DFT results

We ran PET-OMat-S (machine-learned potential) on NaPdSb [P6_3/mmc] (remark: without LO-TO splitting) and found that its maximum zone-center phonon frequency (no LO-TO splitting) is 231 1/cm.
We ran DFT (r2SCAN) on OsRhPtNi [Pmmm] and found that its a-axis length is 3.746 Å, its lattice parameter b is 3.783 Å, its lattice parameter c is 3.808 Å, its theoretical density is 16.83 g/cm3, its average nearest-neighbor distance ⟨dNN⟩ is 2.662 Å and its smallest first-neighbour distance of nickel is 2.662 Å.
When SrTiH4 [R-3m] is calculated with DFT (r2SCAN), the atomic volume is 10.7 A^3/atom.
We ran HSE06+D3(BJ) on C7H3F2N [P2_1/m] (3 GPa) and found that its calculated bandgap is 4.11 eV.
When La6GdSe8 [Fm-3m] ((001) biaxial strain, ε = -2.4%) is calculated with hybrid DFT (HSE06), the atomic volume is 28.3 A^3/atom.
We ran HSE06+D3 on C4H12Br6O4Ta2 [P-1] and found that its atomic volume is 15.4 A^3/atom. Experimentally, it has a volume of 14.38 Å³/atom (100 K, diffraction).
When Cs3Li3As2 [R-3m] is calculated with DFT (r2SCAN), the directionally averaged hole effective mass (harmonic mean) is 1.941 m_0.
We ran HSE06+BSE on PbTiO3 [P2_1/m] and found that its exciton binding energy (lowest direct state) is 0.395 eV, its lowest dipole-allowed exciton energy is 3.681 eV and its BSE refractive index at 589 nm is 2.492. Experimentally, PbTiO3 (tetragonal, P4mm) has a refractive index of 2.75 (at 589 nm).
When Ta4IrPt3Al4 [Amm2] (10 GPa) is calculated with DFT (r2SCAN), the electronic DOS in a window of about ±0.4 eV centered on the Fermi energy is 0.514 states/eV per atom.
We ran hybrid DFT (HSE06) on Hf3SiO8 [I-42m] and found that its formation energy is -3.41 eV/atom.
When Mo11Cr [Cmmm] is calculated with DFT (r2SCAN), the atomic volume is 15.4 A^3/atom.
When BaAu2Al2 [P4/nmm] is calculated with DFT (r2SCAN), the atomic volume is 22.7 A^3/atom.
When Pd2GeSi [Pmc21] is calculated with DFT (r2SCAN), the formation energy is -0.46 eV/atom.
We ran DFT (r2SCAN) on face-centered cubic Nb (remark: doubtful: the cell is unstable against strain in DFT) and found that its elastic constant C11 is -15.76 GPa, its elastic constant C12 is 261.4 GPa and its elastic constant C44 is -41.49 GPa.
We ran GLLB-SC on tetragonal HfO2 (under uniaxial strain of +0.8% in the [110] direction) (remark: doubtful) and found that its directionally averaged hole effective mass (harmonic mean) is 1.839 m_0.
We ran HSEsol on GePb8C3 [P3m1] and found that its electronic DOS in a window of about ±0.4 eV centered on the Fermi energy is 0.336 states/eV per atom.
We ran HSE06+D3 on C16H8N2 [P-1] (1 GPa) and found that its maximum first-shell bond length around nitrogen is 1.156 Å and its dilatation ΔV/V is -7.322 %.
When TiSi2O6 [C2] is calculated with rSCAN, the calculated smallest valence-to-conduction band gap at the same k-point is 4.821 eV.
We ran HSE12 on Cu4In3Bi [C2/m] (remark: doubtful: it includes the strain energy of another functional's geometry) and found that its energy relative to the Pmm2 ordering is 4.332 meV/atom.
When scheelite-type LiLuF4 is calculated with DFT (r2SCAN), the atomic volume is 11.5 A^3/atom.
We ran PBEsol+SOC on ZrIr8 [I4/mmm] and found that its electronic DOS in a window of about ±0.2 eV centered on the Fermi energy is 1.090 states/eV per atom.
We ran DFT (LDA) on Sr3Tl [P4/mmm] (remark: doubtful: it relaxed to a cell whose proportions differ from the given one's by over 8%) and found that its formation energy is -0.30 eV/atom.
When MnCo2Ni9 [P4/mmm] (4 GPa) is calculated with LDA+SOC, the highest spin magnetic moment among all atomic sites is 3.051 Bohr magnetons and the maximum magnitude of the site-projected orbital moment is 0.096 Bohr magnetons.
When Ti4FeCu3 [P4/mmm] is calculated with vdW-DF, the net spin moment is 0.25 Bohr magnetons per atom.